Ba2ScTaO6 [P4/mmm]; MACE-MPA-0 (machine-learned potential); heat of formation: -3.27 eV atom⁻¹
PbSnSe2 [R-3m], at a pressure of 8 GPa; GGA-PBEsol; lattice parameter a: 4.099 Å; c lattice constant: 20.12 Å; density ρ: 8.234 g/cc; ⟨dNN⟩: 2.882 Å; minimum distance from Pb to its nearest neighbors: 2.937 Å; longest Pb bond length in the first coordination shell: 2.937 Å
Al4TeSe2S, freestanding sheet; HSE06@PBE; computed band gap Eg: 2.26 eV
Ti4AlInN2 [P-6m2]; r²SCAN; heat of formation: -1.26 eV atom⁻¹
Hg2ZnTe3 [Imm2]; Stillinger-Weber (force field); bulk modulus B: 45 GPa
Pb3ZrTi2O9 [Cmm2], under +2.25% shear between [010] and [100]; r2SCAN+rVV10 (remark: doubtful); effective mass of electrons: 1.20 mₑ
InAuS3 [C2/c]; PET-OMAD-S (machine-learned potential); heat of formation: -0.25 eV atom⁻¹
In2AgCuCl8 [P-4]; PW91; effective mass of electrons: 0.74 mₑ
Al2PAs [P3m1]; B3LYP; computed band gap Eg: 3.14 eV
GeSi3O8 [C2]; r²SCAN; computed band gap Eg: 5.55 eV
Ba2TiMnO6 [P4/mmm]; MACE-MPA-0 (machine-learned potential) (remark: not the ground state); isotropic shear modulus μ (Hill approximation): 91.90 GPa; VRH Young's modulus: 226.4 GPa; elastic modulus C11: 236.2 GPa; elastic modulus C12: 86.09 GPa; elastic modulus C13: 91.82 GPa; elastic modulus C33: 255.3 GPa
GeSi3 [C2], -4.5% biaxial strain in the (001) plane, other dimensions held; GFN1-xTB (tight binding) (remark: without LO-TO splitting); highest Γ-point phonon frequency: 554 cm-1 [experiment: Si0.75Ge0.25 (diamond-type random alloy, Fd-3m): highest zone-centre phonon 502 cm⁻¹ (film, 300 K, Raman scattering)]
WZrS4 [P-6m2], (0001) biaxial strain, ε = +1.5%; PBE+D3(BJ); strain along the (0001) plane normal: -0.465 %
Y2ScGaN4 [R3m]; PET-OMat-S+D3(BJ) (machine-learned potential); mean atomic volume: 12.3 Å³ per atom
berlinite aluminum orthophosphate; LDA; effective mass of electrons: 0.52 mₑ
Co3Cu2 [Immm], +1.6% uniaxial strain along [100]; MEAM (force field); elastic strain energy: 1.793 meV per atom; tension-positive uniaxial stress: 3.050 GPa
LaYAl2O6 [R32], (0001) biaxial strain, ε = +2%; HSE06@PBE; computed direct band gap: 6.785 eV
InGaAlN3 [P3m1]; LDA; computed direct band gap: 0.945 eV
Ca3Ag3PBi2 [P-6]; r2SCAN+D3(BJ); softest optical mode frequency at q = 0 (negative if unstable): 50.68 cm-1
NaLaZr2O6 [P4/mmm]; r²SCAN; heat of formation: -3.48 eV atom⁻¹
PdNiIn3 [P3m1], uniaxial strain ∥ [0001]: +0.75%; PET-OMAD-S (machine-learned potential); elastic strain energy: 0.507 meV per atom; tension-positive uniaxial stress: 1.156 GPa
IrCoPdSi6 [P3m1], at 4.5 GPa; GGA-PBEsol; mean atomic volume: 14.1 Å³ per atom
Mg2ZnO3 [P-3m1], (0001) biaxial strain, ε = +2%; r²SCAN; mean atomic volume: 11.4 Å³ per atom
MgZnGeSb2 [P-6m2]; LAK; electronic density of states near the Fermi level (within about 0.2 eV): 0.335 states/eV per atom